Calculated properties

rhombohedral AlB4N4P (R3m) by PBEsol => compression modulus 255 GPa
LaNi4Sn (Cmmm) by PET-OMat-S (machine-learned potential) => compression modulus 120 GPa
tetragonal MgCu2SiTe4 (I-42m) by r²SCAN => compression modulus 60 GPa
trigonal Ni3AuSn2 (P-3m1) by PBEsol => compression modulus 158 GPa
KHgBiF6 (P-6) by r²SCAN => compression modulus 78 GPa
trigonal La3In2Ge (P-3m1) by PBEsol => compression modulus 57 GPa
BaSnSeO6 (P312) by PBEsol => compression modulus 98 GPa
Sc3FeRh2 (P4/mmm) by PBEsol => compression modulus 142 GPa
hexagonal HfTaB4 (P6/mmm) by PBEsol => compression modulus 292 GPa
tetragonal TaRh (P4/mmm) by PBEsol => compression modulus 262 GPa
orthorhombic GeTiO4 (Cmmm) by r²SCAN => compression modulus 240 GPa
rhombohedral FeSi (R-3m) by r²SCAN => compression modulus 271 GPa [experiment: FeSi (B20, P213): bulk modulus 173 GPa (ultrasonic spectroscopy)]
Nb6RuAu (Pm-3) by SevenNet-l3i5 (machine-learned potential) => compression modulus 194 GPa
Sn2MnTe4 (C2/m) by PBEsol => compression modulus 37 GPa
trigonal Ba2Al2Se5 (P-3m1) by vdW-DF3-opt1 => compression modulus 44 GPa
tetragonal W2Ru6Al3Ga (I4mm) by r²SCAN => compression modulus 244 GPa